With r2SCAN+rVV10, we obtain for tetragonal MgCd3Te4 (magnesium cadmium telluride) (#121) a calculated width of the largest electronic gap close to EF of 1.618 eV and a calculated energy of the lowest unoccupied state relative to the highest occupied state of 1.618 eV.
With HSEsol, we obtain for a Mg-on-Cd substitution in cinnabar cadmium telluride (1/12 substitution) a calculated width of the largest electronic gap close to EF of 1.062 eV and a calculated energy of the lowest unoccupied state relative to the highest occupied state of 1.062 eV. Measurements on undoped CdTe (F-43m) find a band gap of 1.45 eV (298 K).
Calculations on tetragonal ZrS (zirconium monosulfide) (#109) with B1WC (remark: doubtful) yield a calculated width of the largest electronic gap close to EF of 0.624 eV and a calculated energy of the lowest unoccupied state relative to the highest occupied state of 0.624 eV. Experiment gives ZrS (NaCl type, Fm-3m) a band gap of 0 eV (a metal, no gap).
With GW (G0W0@r2SCAN), we obtain for triclinic In2Ga2SSe3 (#1) a calculated width of the largest electronic gap close to EF of 1.642 eV and a calculated energy of the lowest unoccupied state relative to the highest occupied state of 1.642 eV.
Calculations on a neutral Si-on-Ge antisite defect in tetragonal Zn2GeSiN4 (#121) (40 atoms per supercell) with DFT-HSE06 yield a calculated width of the largest electronic gap close to EF of 3.312 eV and a calculated energy of the lowest unoccupied state relative to the highest occupied state of 3.312 eV.
Calculations on a Pb-on-Tl substitution (site 1 of 2) in tetragonal Tl6SBr4 (#128) (1/24 substitution) with MS1 yield a calculated width of the largest electronic gap close to EF of 1.830 eV and a calculated energy of the lowest unoccupied state relative to the highest occupied state of 0.000 eV.
Calculations on Hg substituting for Al (site 4 of 6) in Al6P3As2Sb (Cm) (1 in 36) with DFT-PBEsol yield a calculated width of the largest electronic gap close to EF of 0.686 eV and a calculated energy of the lowest unoccupied state relative to the highest occupied state of 0.000 eV.
Calculations on KCu3Se2 (C2/m) with revPBE0 yield a calculated width of the largest electronic gap close to EF of 1.786 eV and a calculated energy of the lowest unoccupied state relative to the highest occupied state of 1.786 eV.
With DFT-HSE06, we obtain for spinel CuInSnS4 (#74) a calculated width of the largest electronic gap close to EF of 1.358 eV and a calculated energy of the lowest unoccupied state relative to the highest occupied state of 1.358 eV. Experiment gives CuInSnS4 (alloy, Fd-3m) a band gap of 1.58 eV (80 K, photoluminescence).
Calculations on a neutral vacancy on the N sublattice (site 1 of 2) in monoclinic Ga5AlN2P4 (#8) (36 atoms per supercell) with DFT-r2SCAN yield a calculated width of the largest electronic gap close to EF of 0.392 eV and a calculated energy of the lowest unoccupied state relative to the highest occupied state of 0.000 eV.
Calculations on Rh substituting for Se (site 2 of 2) in gamma-GaSe (R3m) (1 in 14) with DFT-HSE06 yield a calculated width of the largest electronic gap close to EF of 1.345 eV and a calculated energy of the lowest unoccupied state relative to the highest occupied state of 0.000 eV. As measured, undoped GaSe (R3m) has a band gap of 2.01 eV (295 K, photoluminescence peak).
Calculations on a Mo-on-Al substitution in monoclinic WAlO4 (tungsten aluminum oxide) (#12) (1/8 substitution) with r2SCANh (remark: doubtful: the cells may differ in a second way, such as a distortion that only some of them made, so their differences needn't come from the stated change) yield a calculated width of the largest electronic gap close to EF of 0.994 eV and a calculated energy of the lowest unoccupied state relative to the highest occupied state of 0.994 eV.
With HSEsol, we obtain for orthorhombic KThCuS3 (potassium thorium copper sulfide) (#63) a calculated width of the largest electronic gap close to EF of 2.885 eV and a calculated energy of the lowest unoccupied state relative to the highest occupied state of 2.885 eV. Measurements on it find an optical gap of 2.95 eV (at an unstated temperature, by optical spectroscopy).
With vdW-DF-C09, we obtain for hexagonal BaGaBO3F2 (#176) a calculated width of the largest electronic gap close to EF of 5.277 eV and a calculated energy of the lowest unoccupied state relative to the highest occupied state of 5.277 eV.
With DFT-HSE06, we obtain for In5GaP3As3 (Pmm2) a calculated width of the largest electronic gap close to EF of 0.868 eV and a calculated energy of the lowest unoccupied state relative to the highest occupied state of 0.868 eV.
With DSH, we obtain for tetragonal lead titanate (#99) a calculated width of the largest electronic gap close to EF of 3.986 eV and a calculated energy of the lowest unoccupied state relative to the highest occupied state of 3.986 eV.
With GW (G0W0@HSE06), we obtain for trigonal NbCoTe2 (niobium cobalt telluride) (#156) a calculated width of the largest electronic gap close to EF of 1.152 eV and a calculated energy of the lowest unoccupied state relative to the highest occupied state of 1.152 eV.
With rVV10, we obtain for trigonal HfZr3S4Se4 (#143) a calculated width of the largest electronic gap close to EF of 0.578 eV and a calculated energy of the lowest unoccupied state relative to the highest occupied state of 0.578 eV.
With DFT-HSE06, we obtain for distorted-rutile niobium dioxide (#88) a calculated width of the largest electronic gap close to EF of 1.534 eV and a calculated energy of the lowest unoccupied state relative to the highest occupied state of 1.534 eV. In experiments on it, the band gap is 0.88 eV.
Calculations on a F-on-O substitution (4-fold site) in tetragonal Ba2UCuO6 (barium uranium copper oxide) (#87) (1/18 substitution) with DFT-PBEsol yield a calculated width of the largest electronic gap close to EF of 0.520 eV and a calculated energy of the lowest unoccupied state relative to the highest occupied state of 0.000 eV.
Calculations on Cd4SSeTe2 (Amm2) with DD-r2SCANH yield a calculated width of the largest electronic gap close to EF of 1.600 eV and a calculated energy of the lowest unoccupied state relative to the highest occupied state of 1.600 eV.
With DFT-HSE06, we obtain for a neutral Ge-on-Si antisite defect in monoclinic Al2GeSiO7 (#9) (44 atoms per supercell) a calculated width of the largest electronic gap close to EF of 6.177 eV and a calculated energy of the lowest unoccupied state relative to the highest occupied state of 6.177 eV.
With vdW-DF, we obtain for monoclinic Nb2Se9 (niobium selenide) (#15) a calculated width of the largest electronic gap close to EF of 0.785 eV and a calculated energy of the lowest unoccupied state relative to the highest occupied state of 0.785 eV.
With DFT-HSE06, we obtain for monoclinic LiTlZnSe2 (lithium thallium zinc selenide) (#12) a calculated width of the largest electronic gap close to EF of 2.127 eV and a calculated energy of the lowest unoccupied state relative to the highest occupied state of 2.127 eV.
Calculations on triclinic In4Al3P4As3 (#1) with DFT-HSE06 yield a calculated width of the largest electronic gap close to EF of 1.796 eV and a calculated energy of the lowest unoccupied state relative to the highest occupied state of 1.796 eV.
Calculations on a Gd-on-Ta substitution in cubic double perovskite strontium aluminum tantalate (1/4 substitution) with DFT-PBEsol yield a calculated width of the largest electronic gap close to EF of 3.155 eV and a calculated energy of the lowest unoccupied state relative to the highest occupied state of 0.000 eV.
With DFT-HSE06, we obtain for a neutral N vacancy (next to 2 Al, 1 Ga and 1 In) in InGa3Al2N6 (P31m) (36-atom cell) a calculated width of the largest electronic gap close to EF of 1.992 eV, a calculated energy of the lowest unoccupied state relative to the highest occupied state of 0.606 eV, a net spin magnetic moment per cell of 1 Bohr magnetons and a maximum site-projected spin moment of 0.080 Bohr magnetons.
With LC-ωPBE, we obtain for orthorhombic calcium zirconate (#62) a calculated width of the largest electronic gap close to EF of 11.22 eV and a calculated energy of the lowest unoccupied state relative to the highest occupied state of 11.22 eV.
Calculations on monoclinic CsRbAg2ZrTe4 (#3) with DFT-HSE06 yield a calculated width of the largest electronic gap close to EF of 2.100 eV and a calculated energy of the lowest unoccupied state relative to the highest occupied state of 2.100 eV.
Calculations on a Si-on-P substitution (site 6 of 6) in monoclinic GaAl4B3P8 (#8) (12.5% Si substitution) with DFT-PBEsol yield a calculated width of the largest electronic gap close to EF of 0.433 eV and a calculated energy of the lowest unoccupied state relative to the highest occupied state of 0.000 eV.
With DFT-HSE06, we obtain for a P-on-O substitution in orthorhombic ScOF (scandium oxyfluoride) (#62) (1/16 substitution) a calculated width of the largest electronic gap close to EF of 2.311 eV, a calculated energy of the lowest unoccupied state relative to the highest occupied state of 1.786 eV, a net spin magnetic moment per cell of 1 Bohr magnetons and a maximum site-projected spin moment of 0.493 Bohr magnetons.
Calculations on chalcopyrite cadmium silicon phosphide with DFT-PBEsol yield a calculated width of the largest electronic gap close to EF of 1.236 eV and a calculated energy of the lowest unoccupied state relative to the highest occupied state of 1.236 eV. As measured, it has a band gap of 2.2 eV (chalcopyrite, 0 K).